Calculated properties

formula & symmetry & system & method & result & observed \\
\hline
double perovskite Ba$_{2}$MnMoO$_{6}$ & Fm-3m & - & r²SCAN+U & density 6.28 g cm⁻³ & - \\
Li$_{7}$VF$_{9}$ & Cm & - & r²SCAN+U & volume 9.0 Å³/atom & - \\
Na$_{2}$As$_{2}$Se$_{3}$S & P1 & - & hybrid DFT (HSE06) & calculated minimum direct band gap 1.91 eV & - \\
Li$_{2}$TiTeO$_{6}$ & R3 & - & DFT (r2SCAN) & ΔE$_{f}$ -2.18 eV atom⁻¹ & - \\
Nb$_{2}$W$_{13}$Pd$_{3}$In$_{2}$ & P4/mmm & spin polarisation off & DFT (r2SCAN) & shear elastic modulus 97 GPa; Young's modulus 256 GPa & - \\
arsenolite (As$_{4}$O$_{6}$) & Fd-3m & - & r²SCAN+rVV10 & ΔE$_{f}$ -1.29 eV atom⁻¹ & formation enthalpy = -1313.9 kJ/mol (octahedral, 298 K) \\
SrRh$_{2}$Pt$_{3}$Si$_{3}$ & Cmcm & - & DFT (r2SCAN) & magnetic moment 0.00 μB/atom & - \\
MnCuGa & Cmcm & - & DFT (r2SCAN) & density 7.48 g cm⁻³; energy above the lowest-energy combination of other phases 30 meV per atom; E$_{coh}$ 3.48 eV atom⁻¹; DOS(E$_{F}$) 0.22 per eV per atom & - \\
MnFe$_{2}$TcO$_{6}$ & Pc & element: Tc & PBEsol+U+V & mean linear-response U 4.85 eV; average intersite interaction V with the ligands from linear-response theory 1.15 eV; d-orbital contribution to the valence band maximum from PBEsol+U+V 32 % & - \\
NaCd2InTe4 & I-42m & - & hybrid DFT (HSE06) & calculated bandgap energy 1.69 eV & - \\
BeCr$_{2}$TiO$_{6}$ & R3 & - & r²SCAN+U & largest site-resolved magnetic moment 2.41 Bohr magnetons; J$_{s}$ 0.00 T; lowest energy among non-FM spin configurations, referenced to FM -1 meV per magnetic atom & - \\
Cu3Ti2O6 & C2/m & - & DFT (r2SCAN) & density 4.77 g cm⁻³; E$_{coh}$ 5.52 eV atom⁻¹ & - \\
Na$_{3}$Bi$_{2}$(PO$_{4}$)$_{3}$ & P6$_{3}$/m & - & DFT (r2SCAN) & calculated minimum direct band gap 4.09 eV & - \\
ScAl$_{3}$O$_{6}$ & R32 & - & DFT (r2SCAN) & volume 9.3 Å³/atom & - \\
KCrAs & P4/nmm & - & DFT (r2SCAN) & largest site-resolved magnetic moment 3.37 Bohr magnetons; J$_{s}$ 0.00 T; Fermi-level spin polarization magnitude 0.0 %; lowest energy among non-FM spin configurations, referenced to FM -9 meV per magnetic atom & - \\
BiRhTe & P2$_{1}$3 & - & r²SCAN+D4 & magnetic moment 0.00 μB/atom & - \\
Li$_{2}$NiMoO$_{4}$ & C2/c & - & r²SCAN+U & ΔE$_{f}$ -1.91 eV atom⁻¹ & - \\
CsRbPa$_{2}$Se$_{6}$ & Amm2 & - & hybrid DFT (HSE06) & calculated bandgap energy 2.02 eV & - \\
cotunnite-type EuF$_{2}$ & - & - & r²SCAN+U, with Eu²⁺ and U = 5 eV & r2SCAN+U energy of the lowest unoccupied 4f state 15.3 eV; position of the highest occupied 4f level (r2SCAN+U) 4.4 eV & - \\
Rb$_{3}$AgTe$_{2}$ & R-3c & - & DFT (r2SCAN) & volume 47.2 Å³/atom & - \\
chalcopyrite LiInTe$_{2}$ & - & - & HSEsol & calculated bandgap energy 2.30 eV & band gap = 1.46 eV (chalcopyrite) \\
Mn2NCl & Pna21 & - & r²SCAN+rVV10 & largest site-resolved magnetic moment 3.61 Bohr magnetons; J$_{s}$ 0.00 T; lowest energy among non-FM spin configurations, referenced to FM -331 meV per magnetic atom & - \\
AgNiCo$_{3}$O$_{8}$ & C2/m & - & r²SCAN+U & calculated minimum direct band gap 0.54 eV & - \\
CuSbCl & P-3m1 & - & r²SCAN+rVV10 & shear elastic modulus 16 GPa; Young's modulus 42 GPa & - \\
AgCd & R3 & - & DFT (r2SCAN) & volume 19.1 Å³/atom & AgCd (Pm-3m): volume = 18.46 Å³/atom (diffraction) \\
Cu(IO3)(OH) & Pnma & - & DFT (r2SCAN) & volume 12.5 Å³/atom & volume = 12.35 Å³/atom (diffraction) \\
Ta$_{8}$HgSe & P4mm & - & r²SCAN+rVV10 & ΔE$_{f}$ -0.07 eV atom⁻¹ & - \\
CaNiF$_{5}$ & C2/c & - & r²SCAN+U & calculated minimum direct band gap 1.82 eV & - \\
Sm$_{2}$NiIrO$_{6}$ double perovskite & - & - & hybrid DFT (HSE06) & density 9.13 g cm⁻³; energy above the lowest-energy combination of other phases -1 meV per atom & - \\
Ba2NiH5 & I4mm & - & a test of r²SCAN's magnetic order (no splitting calculated) & mean altermagnetic spin-splitting energy calculated with the HSE06 hybrid functional 0.000 eV & - \\
CaNpIr$_{3}$In & P-3m1 & - & DFT (r2SCAN) & volume 19.3 Å³/atom & - \\
Mn$_{3}$Ge$_{2}$Te$_{6}$ & P-31c & - & DFT (r2SCAN) & magnetic moment 0.45 μB/atom & - \\